Nb3Al4 (space group I4/mmm); r2SCAN; cell volume per atom 16.8 A^3/atom
Ni1 V1 (space group P4/mmm); PBEsol; cell volume per atom 11.4 A^3/atom
Fe4Co3Mn (space group I4/mmm); MACE-MPA-0 (machine-learned potential); cell volume per atom 11.6 A^3/atom
C₄H₃P₃ (space group Pc); r²SCAN+D4; cell volume per atom 15.6 A^3/atom
Rh7Ge (space group Pmm2); PBEsol; cell volume per atom 13.7 A^3/atom
Cd1 Pb1 Sn1 Te3 (space group Imm2); PBEsol; cell volume per atom 30.2 A^3/atom
Ga2Se2Te (space group I41md), +1% biaxial strain in the (100) plane; r2SCAN; cell volume per atom 29.6 A^3/atom [measured: unstrained Ga2Se2Te (I41md): volume 28.26 Å³/atom (diffraction)]
HfPt2S3Se3 (space group P3m1); rVV10; cell volume per atom 21.7 A^3/atom
V3ReS6Se2 (space group Imm2); rVV10; cell volume per atom 18.6 A^3/atom
ordered In₀.₅Al₀.₅P₀.₅As₀.₅ (space group P3m1); SevenNet-l3i5 (machine-learned potential); cell volume per atom 25.1 A^3/atom
SnSe2 (space group R-3m); vdW-DF3-opt2; cell volume per atom 26.8 A^3/atom [measured: SnSe2 (P-3m1): volume 25.74 Å³/atom (diffraction)]
Si4 Zr5 (space group R3̄m); SG4; cell volume per atom 19.6 A^3/atom
Rh2 Ru1 Sn3 U3 (space group P6̄); PBEsol; cell volume per atom 20.1 A^3/atom
Mn1 O6 Sr1 Te1 (space group P312); r²SCAN+rVV10; cell volume per atom 13.3 A^3/atom
C₁₆H₂₄Cl₂N₂O₄ (space group P1̄), (001) plane strained biaxially by +2%; r²SCAN+D3(BJ)-ATM; cell volume per atom 8.8 A^3/atom [measured: unstrained C16H24Cl2N2O4 (P-1): volume 8.71 Å³/atom (100 K, diffraction)]
Bi1 In2 Te4 Y1 (space group P2/m); PET-OMat-S (machine-learned potential); cell volume per atom 34.8 A^3/atom